Simulation summary

Q: What does LDA (VWN) give for TaMoP₂Cl₂ (P6̄m2, No. 187) (at 2 GPa)?
A: The theoretical band-gap energy is 0.00 eV.

Task: estimate the DFT (PBE) result for scandium tantalum chloride (ScTaCl₈) (P2, No. 3) (+2.25% shear strain between [010] and [100]).
Answer: theoretical band-gap energy 2.03 eV

Q: What does hybrid DFT (HSE06) give for LiCuS (P63/mmc) (+2% biaxial strain in the (0001) plane)?
A: The theoretical band-gap energy is 1.64 eV.
In experiments on LiCuS (phase not stated), the optical gap is 2.0 eV (indirect transition assumed, sputtered film, optical transmission and reflection).

Task: estimate the DFT (PBE) result for indium gallium aluminum nitride (In₆GaAlN₈) (Pm, No. 6) (at 3 GPa) (remark: doubtful: the gap is so narrow that the bands may be crossed or inverted).
Answer: theoretical band-gap energy 0.10 eV

Q: What does DFT (r2SCAN) give for intermetallic FeCoNi₂ (Pmm2, No. 25)?
A: The theoretical band-gap energy is 0.00 eV.

Q: What does HSE06@PBE give for gallium mononitride (GaN) (P6₃/mmc, No. 194) (at 4.5 GPa)?
A: The theoretical band-gap energy is 2.30 eV.
When GaN (hexagonal, P63mc) at ambient pressure is measured, the band gap is 3.44 eV (298 K).

Q: What does PBE+rVV10L give for intermetallic RuCuGa₄ (Pmmm, No. 47) (+1.5% biaxial strain in the (001) plane)?
A: The theoretical band-gap energy is 0.00 eV.

Q: What does TPSS give for platinum palladium nickel silicide (PtPd₂NiSi₄) (Pm, No. 6) (+2.4% biaxial strain in the (100) plane)?
A: The theoretical band-gap energy is 0.00 eV.

Task: estimate the revPBE result for Cd₂ZnS₂Se (Imm2, No. 44) (-2.4% uniaxial strain along [010]).
Answer: theoretical band-gap energy 1.24 eV

Q: What does DFT (LDA) give for TiSiN₂O (Cc, No. 9) (+1% uniaxial strain along [001], other dimensions held)?
A: The theoretical band-gap energy is 2.34 eV.

Q: What does DFT (LDA) give for ordered GeS₀.₅Se₁.₅ (P3m1, No. 156) (on the lattice of Ti2SSe3)?
A: The theoretical band-gap energy is 0.00 eV.

Q: What does HSE03 give for tantalum vanadium oxide (Ta₃VO₁₀) (Pm, No. 6) (+1.2% biaxial strain in the (001) plane)?
A: The theoretical band-gap energy is 2.72 eV.

Task: estimate the HSE06@PBE result for calcium gallium arsenide (Ca₅Ga₂As₆) (Pbam, No. 55) (at 1 GPa).
Answer: theoretical band-gap energy 0.74 eV

Task: estimate the GFN1-xTB (tight binding) result for W₃MoS₄Se₄ (Cm, No. 8).
Answer: theoretical band-gap energy 1.41 eV

Task: estimate the SCAN result for Zr₂N₂O (I4/mmm, No. 139).
Answer: theoretical band-gap energy 2.02 eV

Task: estimate the hybrid DFT (HSE06) result for h-boron nitride (P6₃/mmc, No. 194) (-1.5% uniaxial strain along [1-100]).
Answer: theoretical band-gap energy 4.84 eV
Experiment gives unstrained BN (hexagonal, P63/mmc) a band gap of 5.95 eV (single crystal, direct, estimated from experiment).

Q: What does DFT (LDA) give for hafnium zirconium titanium oxide (Hf₂ZrTiO₈) (P2, No. 3)?
A: The theoretical band-gap energy is 2.90 eV.

Q: What does DFT (PBEsol) give for NbLi (Pmma)?
A: The theoretical band-gap energy is 0.00 eV.

Task: estimate the DFT (PBE) result for LiCuIn2Se4 (I-4) (-2.4% biaxial strain in the (001) plane).
Answer: theoretical band-gap energy 0.36 eV
As measured, unstrained LiCuIn2Se4 (alloy, I-42d) has a band gap of 1.5 eV.

Q: What does DFT (r2SCAN) give for hexagonal-diamond Ge (P63/mmc) (+3.6% shear strain between [11-20] and [0001])?
A: The theoretical band-gap energy is 0.00 eV.

Q: What does HSE06@PBE give for hafnium tin sulfide (Hf₃SnS₈) (I4̄2m, No. 121)?
A: The theoretical band-gap energy is 1.95 eV.

Task: estimate the DFT (LDA) result for lanthanum titanium manganese oxide (La₂TiMnO₆) (Fm3̄m, No. 225).
Answer: theoretical band-gap energy 0.00 eV

Task: estimate the DFT (PBE) result for silver hydrogen difluoride (AgHF₂) (R3̄m, No. 166) (on the lattice of NaHF2).
Answer: theoretical band-gap energy 1.32 eV

Q: What does DFT (r2SCAN) give for rhombohedral KIO3 (R3m) (started as R3) (remark: doubtful)?
A: The theoretical band-gap energy is 2.88 eV.
As measured, KIO3 (P1) has an optical gap of 4.02 eV (single crystal, 298 K, optical absorption edge).

Q: What does DFT (PBEsol) give for niobium titanium nitride (NbTiN₂) (P4/mmm, No. 123) (-1% biaxial strain in the (100) plane)?
A: The theoretical band-gap energy is 0.00 eV.

Q: What does GW (G0W0@PBE) give for Li₂TaSbO₆ (R3, No. 146) (at 12 GPa)?
A: The theoretical band-gap energy is 5.12 eV.

Task: estimate the DFT (r2SCAN) result for potassium bismuth titanium oxide (KBiTi₂O₆) (Fm3̄m, No. 225) (at 2 GPa).
Answer: theoretical band-gap energy 1.99 eV
As measured, K0.5Bi0.5TiO3 (alloy, P4mm) at ambient pressure has an optical gap of 3.01 eV (ceramic, direct-gap Tauc plot, UV-visible Tauc plot).

Task: estimate the DFT (PBE) result for a 2D slab of zinc tin bromide (ZnSnBr₆) (on the lattice of ZnGeBr6).
Answer: theoretical band-gap energy 1.99 eV

Task: estimate the DFT (PBE) result for BaSeO (Cc).
Answer: theoretical band-gap energy 1.59 eV

Task: estimate the HSE06@PBE result for disodium peroxide (NaO) (P6̄2m, No. 189).
Answer: theoretical band-gap energy 3.97 eV

Task: estimate the optB88-vdW result for TaSi2C3 (P3m1).
Answer: theoretical band-gap energy 0.00 eV

Task: estimate the DFT (PBE) result for copper indium aluminum oxide (Cu₃In₂AlO₆) (C2/m, No. 12).
Answer: theoretical band-gap energy 0.54 eV